First-principles data

* GaAl4P3Sb2 (R3m): hybrid DFT (HSE06) calculated band-gap energy 0.5 eV
* ordered Hf₀.₂₅Zr₀.₇₅O₂ (Amm2), substitutional Nb impurity at the Zr site (site 2 of 2), sublattice concentration 1/6: revPBE net spin magnetization integrated over the cell 1 Bohr magnetons, maximum local spin moment 0.750 Bohr magnetons
* demicheleite-(Br) (BiSBr) (Pnma): HSE06@PBE calculated width of the largest electronic gap close to E_F 2.688 eV, calculated HOMO-LUMO gap 2.688 eV; vs measured: band gap = 1.88 eV (SbSI type)
* indium(II) selenide (Pnnm): WC calculated smallest valence-to-conduction band gap at the same k-point 0.989 eV; vs measured: InSe (rhombohedral, R3m): smallest direct gap = 1.35 eV
* tetragonal hafnium(IV) oxide: DFT (PBEsol) cell parameter a 3.552 angstrom, c lattice constant 5.131 angstrom, density 10.80 g cm⁻³, avg. NN distance r_NN 2.057 angstrom, average nearest-neighbor distance around Hf (CN = 4) 2.057 angstrom; vs measured: HfO2 (phase not stated): density = 10.108 g/cm³ (X-ray diffraction)
* BaGaGeH (Cm), under +4.5% of biaxial strain in the (11-20) plane: DFT (PBE) (remark: doubtful: the k-points may have missed a band edge, or a crossing of bands) calculated HOMO-LUMO gap 0.018 eV
* InGaAs2 (P-4m2), neutral In vacancy (site 1 of 2), 24-atom cell: DFT (PBEsol) mean radial displacement of the defect's first coordination shell (positive outward) -0.486 angstrom, maximum host-atom displacement 0.486 angstrom
* NaNbO3 (C2/c): DFT (r2SCAN) volume per atom 14 Å³ per atom; vs measured: NaNbO3 (Pbcm): volume = 11.92 Å³/atom (diffraction)